Calculated properties

Calculations on titania (anatase) with GGA-PBEsol yield a volume of 11.4 A^3/atom. As measured, it has a volume of 11.36 Å³/atom (diffraction).
With PET-OMAD-S (machine-learned potential), we obtain for H$_2$ZrWO$_6$ (R-3) a volume of 9.1 A^3/atom.
Calculations on cubic calcium titanium oxide with GGA-PBE yield a volume of 11.8 A^3/atom. Experiment gives CaTiO3 (Pnma) a volume of 11.18 Å³/atom (298 K, diffraction).
Calculations on Hf$_2$Au (I4/mmm) ((001) in-plane biaxial strain of +1.5%) with GGA-PBEsol yield a volume of 20.0 A^3/atom. As measured, unstrained Hf2Au (I4/mmm) has a volume of 20.19 Å³/atom (diffraction).